Calculated properties

* Co2Ge in Pnma: r2SCAN+rVV10 magnetization M 0.58 μB per atom
* rhombohedral Cr$_{2}$Te$_{3}$ (chromium(III) telluride) in R$\bar{3}$: DFT-PBE magnetization M 1.21 μB per atom [measured: CrTe1.5 (alloy, P-31c): saturation moment per atom 0.72 μB (5 K, magnetisation isotherm)]
* tetragonal ordered CuCoAs$_{0.5}$Sb$_{0.5}$ in P4mm, uniaxial strain ∥ [110]: +1.5%: DFT-PBE magnetization M 0.10 μB per atom
* monoclinic InCrBr$_{3}$ in P2$_{1}$/c, -1.5% biaxial (001) strain at constant perpendicular cell length: r2SCAN+rVV10 magnetization M 0.80 μB per atom
* monoclinic Na$_{4}$Eu$_{2}$SnP$_{4}$ in Cc: PBE+U magnetization M 1.27 μB per atom
* orthorhombic Cd$_{2}$MnO$_{3}$ in Immm: PBE+U magnetization M 0.00 μB per atom
* Ba3CrO4F in I4/mcm: DFT-r2SCAN magnetization M 0.00 μB per atom
* MnCoW2O8 in P2, -0.75% uniaxial strain along [001]: DFT-PBEsol magnetization M 0.63 μB per atom